Simulation summary

compound & symmetry & case & theory & remark & result & measured \\
\hline
RuCo2NiSi8 & C2/m & -1% biaxial strain in the (100) plane & PBEsol & - & average DOS within approximately ±0.4 eV of the Fermi level 0.355 states/eV per atom; E$_{strain}$ 2.452 meV atom⁻¹; average in-plane stress (tensile positive) -3.016 GPa & - \\
Fe$_3$Pt$_2$Pd$_3$Cu$_4$ & P2/m, no. 10 & - & PET-OMat-S (machine-learned potential) & not the ground state & formation energy from the elements -0.1 eV per atom & - \\
Sc$_2$GaAl$_3$N$_6$ & P-1, no. 2 & - & PBE & - & V/N 10 A^3/atom & - \\
ordered Cd$_{0.5}$Zn$_{0.5}$Se & P3m1, no. 156 & - & PBEsol & - & formation energy from the elements -0.6 eV per atom & - \\
FeCoNi$_2$ & Pmm2, no. 25 & biaxially strained by +0.8% in the (010) plane & PBEsol & - & a-axis lattice constant 3.501 Å; lattice parameter b 3.472 Å; lattice parameter c 10.51 Å; theoretical density 9.055 g/cm3; avg. NN distance r$_{NN}$ 2.455 Å; shortest center-to-vertex distance in the Co coordination polyhedron 2.447 Å & - \\
2H-WSe2 & P63/mmc & -3% biaxial strain in the (0001) plane, other dimensions held & GFN1-xTB (tight binding) & doubtful & hole conductivity effective mass (directional harmonic mean) 0.650 mₑ & WSe2 (monolayer, P63/mmc): hole mass = 0.45 m_e (monolayer, temperature dependence of Shubnikov-de Haas oscillation amplitude) \\
Ta$_2$MoOs & Fm-3m, no. 225 & - & PBE & without LO-TO splitting & ω$_{max}$(Γ) 226 cm-1 & - \\
GaAl$_5$P$_5$N & Cm, no. 8 & - & PET-OMat-S (machine-learned potential) & - & V/N 19 A^3/atom & - \\
NaLiB$_2$O$_4$ & I-4, no. 82 & - & PBE & - & a-axis lattice constant 4.476 Å; lattice parameter c 19.45 Å; theoretical density 2.953 g/cm3; avg. NN distance r$_{NN}$ 1.656 Å; shortest center-to-vertex distance in the Li coordination polyhedron 2.081 Å; longest Li–neighbour distance in the first coordination sphere 2.157 Å & - \\
HfZrGe2O8 & C222 & - & PBE & - & electron band mass 0.56 mₑ & - \\
moissanite-6H (SiC) & - & - & PBE & - & theoretical density 3.172 g/cm3; avg. NN distance r$_{NN}$ 1.895 Å; a-axis lattice constant 3.095 Å; lattice parameter c 15.19 Å; shortest Si nearest-neighbor distance 1.894 Å & density = 3210 kg/m³ (6H, 300 K), a = 3.081, c = 15.1 Å (hexagonal, long-period hexagonal polytype, not 2H wurtzite) \\
Na$_3$CuO$_3$ & P4$_2$/mnm, no. 136 & biaxially strained by -1.5% in the (110) plane & SevenNet-0 (machine-learned potential) & - & E$_{strain}$ 2.287 meV atom⁻¹; average in-plane stress (tensile positive) -1.836 GPa & - \\
CuCdS$_2$ & C2/m, no. 12 & - & WC & - & lowest zone-centre optic mode frequency (negative when imaginary) 59.59 cm-1 & - \\
SnBiSbTe$_4$ & - & isolated sheet, in-plane strain: +1.5%, biaxial & PW91 & - & hole conductivity effective mass (directional harmonic mean) 0.554 mₑ & - \\
SrSnO3 & Imma & - & SevenNet-0 (machine-learned potential) & - & formation energy from the elements -2.3 eV per atom & - \\
La$_2$FeCoSi$_2$ & P-4m2, no. 115 & biaxially strained by -0.5% in the (100) plane & PET-OMat-S (machine-learned potential) & - & V/N 20 A^3/atom & - \\
LiAuF$_6$ & R-3, no. 148 & biaxially strained by -1.6% in the (0001) plane & r2SCAN & - & V/N 12 A^3/atom & - \\
Zn3SO2 & Cmc21 & +0.5% biaxial strain in the (001) plane & HSE06@PBE & - & computed band-gap energy 2.6 eV & - \\
Rh$_3$Ni$_2$Al$_2$P & Pbam, no. 55 & - & PBE & - & maximum spin magnetic moment on a single atom 0.000 μ_B & - \\
Pt$_2$NiCd & C2/m, no. 12 & +1% (010) biaxial strain, out-of-plane dimension fixed & LDA & - & average DOS within approximately ±0.2 eV of the Fermi level 0.999 states/eV per atom; mean magnitude of the group velocity on the Fermi surface 3.288 10⁵ m/s; average in-plane stress (tensile positive) 4.768 GPa & - \\
TaNi2 & I4/mmm & at 3 GPa & PBEsol & - & average DOS within approximately ±0.2 eV of the Fermi level 0.440 states/eV per atom; mean magnitude of the group velocity on the Fermi surface 4.187 10⁵ m/s & - \\
Mg$_2$SnSiO$_6$ & R3, no. 146 & - & SevenNet-0 (machine-learned potential) & - & bulk modulus K 158 GPa & - \\
ZnB4Sn & Pmmm & - & TPSS & - & average DOS within approximately ±0.2 eV of the Fermi level 0.208 states/eV per atom & - \\
Nb$_3$Al$_5$ & Pmmm, no. 47 & - & LAK & - & computed band-gap energy 0.0 eV & - \\
NiCuAl & P3m1, no. 156 & - & PET-OMat-S (machine-learned potential) & - & V/N 12 A^3/atom & - \\
LuSc$_3$Ga$_2$Al$_2$O$_{12}$ & R3, no. 146 & +2.4% strain applied along the [0001] axis & SevenNet-0 (machine-learned potential) & - & V/N 11 A^3/atom & - \\
ZrSe$_2$ & Fm-3m, no. 225 & - & LAK & doubtful: it includes the strain energy of another functional's geometry & total energy with respect to the P21/c structure 248.7 meV atom⁻¹ & - \\
ordered Ge$_{0.25}$Si$_{0.75}$ & Cm, no. 8 & -0.5% strain applied along the [100] axis & PBEsol & - & hole conductivity effective mass (directional harmonic mean) 0.200 mₑ; E$_{strain}$ 0.241 meV atom⁻¹; uniaxial tensile stress (negative in compression) -0.738 GPa & - \\
ordered Ge$_{0.5}$Si$_{2.5}$N$_4$ & I-4, no. 82 & -0.75% strain applied along the [110] axis & SevenNet-l3i5 (machine-learned potential) & - & V/N 10 A^3/atom & - \\
ZrTi2O6 & C222 & - & SevenNet-0 (machine-learned potential) & - & V/N 22 A^3/atom & - \\
SnS$_2$ & Fd-3m, no. 227 & - & HSEsol & - & computed band-gap energy 2.0 eV & SnS2 (P-3m1): band gap = 2.17 eV \\
B2 CoSi & - & - & PBEsol & - & theoretical density 6.919 g/cm3; avg. NN distance r$_{NN}$ 2.385 Å; a-axis lattice constant 2.754 Å; mean bond length between the Si site and its 8 nearest neighbours 2.385 Å & CoSi (P213): density = 6.582 g/cm³ (X-ray) \\